Simulation summary

HSE06 hybrid DFT gives Y3Fe2Mg (P4/mmm) (remark: doubtful: it relaxed to a cell whose proportions differ from the given one's by over 8%) a compression modulus of 51 GPa.
MACE-MPA-0 (machine-learned potential) gives InB3P2As2 (Amm2, orthorhombic) a compression modulus of 110 GPa.
MACE-MPA-0 (machine-learned potential) predicts that PdSn2 (Fm-3m) has a compression modulus of 72 GPa.
PET-OMAD-S (machine-learned potential) predicts that Al5P2As2Sb (I-4m2) has a compression modulus of 69 GPa.
HSE06 hybrid DFT gives Sn5Si2C (P3m1, trigonal) a compression modulus of 61 GPa.
DFT (PBEsol) predicts that BaCu2GaGe (I-4m2) has a compression modulus of 60 GPa.
PET-OMat-S (machine-learned potential) predicts that ScZrTi2P2 (I4mm) has a compression modulus of 132 GPa.
DFT (PBEsol) predicts that YZnNiGe2 (I-4m2) has a compression modulus of 113 GPa.
HSE06 hybrid DFT predicts that YGaO2Se (P4mm, tetragonal) has a compression modulus of 110 GPa.
DFT (PBEsol) gives TiIrCuAl6 (P4mm) a compression modulus of 106 GPa.
HISS gives KCaYF6 (P-6, hexagonal) a compression modulus of 79 GPa.
DFT (PBEsol) gives Ti4IrRh3Sb4 (P-43m, cubic) a compression modulus of 161 GPa.
PET-OMat-S (machine-learned potential) predicts that V3W5 (Im-3m, cubic) has a compression modulus of 254 GPa.
r2SCAN meta-GGA gives Li2HgSnSSe3 (Cm) a compression modulus of 36 GPa.
rVV10 predicts that ordered In0.75Ga0.25Te0.5S0.5 (Cm, monoclinic) has a compression modulus of 25 GPa.
r2SCAN meta-GGA gives HfTiO4 (I41/amd) a compression modulus of 215 GPa. Measurements on HfTiO4 (columbite-type (alpha-PbO2), disordered cations, Pbcn) find a bulk modulus of 147 GPa (ceramic, 300 K, high-pressure x-ray diffraction).